Computed values

Within r2SCAN+SOC, orthorhombic ordered CsI0.8Cl0.2 [Immm, no. 71] is found to have a r2SCAN gap with the coupling of 4.24 eV.

orthorhombic Sr2GaSbTe5 [Cmc21, no. 36] was studied in r2SCAN+SOC, where its r2SCAN gap with the coupling equals 0.56 eV.

PbAtF [P4/nmm] was studied in r2SCAN+SOC, where its r2SCAN gap with the coupling equals 1.00 eV.

tetragonal CeOS [P4/nmm, no. 129] was studied in r2SCAN+SOC, where its r2SCAN gap with the coupling equals 0.26 eV.

monoclinic Rb2PbCe2S6 [C2/m, no. 12] was studied in r2SCAN+SOC, where its r2SCAN gap with the coupling equals 0.97 eV.

orthorhombic Tl3Al2(PO4)3 [Pnma, no. 62] was studied in r2SCAN+SOC, where its r2SCAN gap with the coupling equals 3.70 eV.

Within r2SCAN+SOC, orthorhombic Cs2ZnPo2 [Ibam, no. 72] is found to have a r2SCAN gap with the coupling of 1.33 eV.

TiP2H8Br6 [P-3m1] was studied in r2SCAN+SOC, where its r2SCAN gap with the coupling equals 1.81 eV.

cubic RbAg3Zn4F12 [Im-3, no. 204] was studied in r2SCAN+SOC, where its r2SCAN gap with the coupling equals 2.22 eV.

Within r2SCAN+SOC, monoclinic AgBSe2 [Cc, no. 9] is found to have a r2SCAN gap with the coupling of 1.36 eV.

trigonal MgCoIO6 [P312, no. 149] was studied in r2SCAN+SOC, where its r2SCAN gap with the coupling equals 2.12 eV.

Within r2SCAN+SOC, monoclinic C15H11BF2N2 [C2/c, no. 15] is found to have a r2SCAN gap with the coupling of 1.85 eV.

Within r2SCAN+SOC, CdZnSe2 [I-42d] is found to have a r2SCAN gap with the coupling of 1.30 eV. Experiment gives CdZnSe2 (alloy, F-43m) a band gap of 2.1 eV (experimental value quoted from Adachi's 2009 compilation).

Within r2SCAN+SOC, orthorhombic SrY2Te4 [Pnma, no. 62] is found to have a r2SCAN gap with the coupling of 0.97 eV.

Within r2SCAN+SOC, triclinic C16H16N4O3 [P-1, no. 2] is found to have a r2SCAN gap with the coupling of 2.05 eV.

monoclinic SrGa2O4 (strontium gallate) [P21/c, no. 14] was studied in r2SCAN+SOC, where its r2SCAN gap with the coupling equals 3.42 eV. In the lab, SrGa2O4 (phase not stated) shows an optical gap of 4.7 eV (optical absorption).

Within r2SCAN+SOC, monoclinic C8H8N2O4S2 [P21/c, no. 14] is found to have a r2SCAN gap with the coupling of 3.05 eV.

orthorhombic NbIBrCl2 [Immm, no. 71] was studied in r2SCAN+SOC, where its r2SCAN gap with the coupling equals 1.17 eV.

Within r2SCAN+SOC, tetragonal LiCu2VSe4 [P-42m, no. 111] is found to have a r2SCAN gap with the coupling of 0.89 eV.

Within r2SCAN+SOC, orthorhombic LaBi2TaO7 [Imma, no. 74] is found to have a r2SCAN gap with the coupling of 1.51 eV.

Within r2SCAN+SOC, Na2NHSO3 [Pccn] is found to have a r2SCAN gap with the coupling of 4.56 eV.

Within r2SCAN+SOC, rhombohedral Mg3Si9B36C [R3m, no. 160] is found to have a r2SCAN gap with the coupling of 1.22 eV.

Within r2SCAN+SOC, monoclinic (C12H10O4N2)Cl2 [C2, no. 5] is found to have a r2SCAN gap with the coupling of 2.80 eV.

tetragonal NaLi2PSe4 [I-42m, no. 121] was studied in r2SCAN+SOC, where its r2SCAN gap with the coupling equals 1.75 eV.